compound & space group & case & method & remark & result & experiment \\
\hline
ScNbSn$_{2}$F$_{6}$ & Amm2, No. 38 & - & DFT (LDA) & doubtful: it includes the strain energy of another functional's geometry & enthalpy of formation -2.4 eV per atom & - \\
ordered RuGe$_{0.5}$Si$_{0.5}$ & P4/mmm, No. 123 & biaxial ε$_{∥}$ = -1%, (110) plane & MACE-MPA-0 (machine-learned potential) & - & V/N 13 A^3/atom & - \\
Pd$_{2}$AgCu & Fm$\bar{3}$m, No. 225 & - & PET-OMat-S (machine-learned potential) & - & min. optical phonon freq. at Γ (imag. as negative) 134.9 cm⁻¹ & - \\
ordered Sb$_{2}$Se$_{2.5}$S$_{0.5}$ & - & nanosheet, uniaxially strained in-plane by +1.6%, normal to a shortest lattice vector, remaining dimensions unchanged & DFT (PBEsol) & - & valence band maximum below the vacuum level 5.7 eV & - \\
indium(II) sulfide & - & nanosheet, in-plane strain: -0.5%, biaxial & PW91 & - & calculated energy gap 2.0 eV & - \\
SbNbN2Cl2 & R3m & +2.25% shear strain between [1-100] and [0001] & PBE+D3(BJ) & - & strain-induced change in total energy 0.299 meV/atom; σ$_{shear}$ 0.256 GPa & - \\
4H-carborundum & - & biaxial ε$_{∥}$ = -1.6%, (0001) plane & revPBE & - & V/N 10 A^3/atom & unstrained SiC (27-layer polytype, R3m): volume = 10.34 Å³/atom (diffraction) \\
LiY$_{2}$Zn$_{8}$In & Pmmm, No. 47 & - & DFT (PBE) & - & DOS near E$_{F}$ (about ±0.4 eV) 0.473 states/eV per atom & - \\
TlBiBr$_{4}$ & Cmmm, No. 65 & - & PET-OMAD-S (machine-learned potential) & without LO-TO splitting & highest phonon wavenumber at q = 0 (without LO–TO splitting) 154 cm⁻¹ & - \\
matlockite-type BaFCl & P4/nmm & +1% uniaxial strain along [110] & AM05 & - & effective mass of electrons 0.56 m₀ & - \\
V$_{8}$CN & P4/mmm, No. 123 & at 9 GPa & DFT (r2SCAN) & - & DOS near E$_{F}$ (about ±0.2 eV) 1.151 states/eV per atom & - \\
InScO$_{3}$ & C2/m, No. 12 & - & SevenNet-0+D3(BJ) (machine-learned potential) & - & bulk modulus 137 GPa & - \\
GeSi2O6 & C222 & -1.5% biaxial strain in the (001) plane & DFT (LDA) & - & V/N 14 A^3/atom & - \\
SnGeO4 & Cmmm & +2.25% shear strain between [010] and [001] & DFT (PBEsol) & - & strain-induced change in total energy 1.222 meV/atom; σ$_{shear}$ 1.550 GPa & - \\
ordered Sn$_{0.25}$Ge$_{0.75}$O$_{2}$ & C2/m, No. 12 & - & DFT (PBE) & - & lattice parameter a 9.101 angstrom; b 6.003 angstrom; unit-cell parameter c 4.584 angstrom; D$_{calc}$ 6.162 g cm⁻³; average nearest-neighbour interatomic distance 1.924 angstrom; conventional unit cell angle β 90.83 degrees & - \\
ScInN2 & Fd-3m & - & MACE-MPA-0+D3(BJ) (machine-learned potential) & - & G$_{VRH}$ 113.6 GPa; polycrystalline Young's modulus (Hill) 283.1 GPa; maximum zone-centre phonon frequency ω$_{max}$ of the modelled cell 548.0 cm⁻¹; energy relative to the R$\bar{3}$m ordering -5.808 meV/atom; ν (Hill average) 0.247; longitudinal sound velocity v$_{l}$ (polycrystalline) 7.168 km s⁻¹ & - \\
V2HfMoSe8 & Cmmm & - & hybrid DFT (HSE06) & - & calculated energy gap 0.0 eV & - \\
1T-chromium ditelluride & P$\bar{3}$m1, No. 164 & - & DFT (LDA) & - & net magnetization 0.8 Bohr magnetons per atom & saturation moment per atom = 0.5667 μB \\
CdScS$_{2}$Cl & P2/m, No. 10 & - & hybrid DFT (HSE06) & - & calculated energy gap 1.9 eV & - \\
ordered LiCd$_{0.5}$Zn$_{0.5}$F$_{3}$ & R3, No. 146 & - & DFT (PBEsol) & without LO-TO splitting & highest phonon wavenumber at q = 0 (without LO–TO splitting) 453 cm⁻¹ & - \\
lead(II) titanate & Amm2, No. 38 & - & HSEsol & - & calculated energy gap 3.3 eV & - \\
AlI3 & - & sheet & r2SCAN+D3(BJ) & - & calculated lowest direct band-gap energy E$_{dir}$ 2.916 eV & - \\
SnGeSi4N8 & Pm & - & PET-MAD-S 1.6 (machine-learned potential) & - & bulk modulus 210 GPa & - \\
NbVN$_{2}$ & Pmma, No. 51 & - & DFT (PBEsol) & - & DOS near E$_{F}$ (about ±0.4 eV) 0.349 states/eV per atom & - \\
CsSnI$_{2}$Br & P4/mmm, No. 123 & - & DFT (PBE) & - & calculated lowest direct band-gap energy E$_{dir}$ 0.479 eV & CsSnI2Br (alloy, Pm-3m): band gap = 1.37 eV (film, optical absorption onset) \\
Mg$_{3}$SnO & Pm$\bar{3}$m, No. 221 & - & r2SCAN+rVV10 & - & G$_{VRH}$ 54.61 GPa; polycrystalline Young's modulus (Hill) 133.4 GPa; elastic stiffness constant C$_{11}$ 142.1 GPa; elastic stiffness constant C$_{12}$ 48.61 GPa; elastic stiffness constant C$_{44}$ 60.61 GPa & - \\
Hf$_{5}$N$_{5}$O$_{2}$ & C2/m, No. 12 & uniaxial strain ∥ [010]: -0.5% & MACE-MPA-0 (machine-learned potential) & - & strain-induced change in total energy 0.369 meV/atom; stress along the uniaxial loading direction (positive for tension) -2.037 GPa & - \\
AlBNP & P$\bar{6}$m2, No. 187 & - & DFT (LDA) & without LO-TO splitting & highest phonon wavenumber at q = 0 (without LO–TO splitting) 1037 cm⁻¹ & - \\
beta-silver bismuth diselenide & - & biaxial ε$_{∥}$ = +2.4%, (11$\bar{2}$0) plane & HSE06@PBE & - & calculated energy gap 0.7 eV & unstrained AgBiSe2 (P-3m1): band gap = 0.6 eV (at an unstated temperature) \\
GaAl2N3 & Cm & -1.2% uniaxial strain along [100] & DFT (PBE) & - & V/N 11 A^3/atom & - \\
TiSiC$_{2}$ & R3m, No. 160 & - & PET-OMat-S (machine-learned potential) & - & V/N 12 A^3/atom & - \\
NaCuO & I4/mmm & -1.5% biaxial strain in the (100) plane & PBEsol+U & - & effective mass of electrons 0.62 m₀ & - \\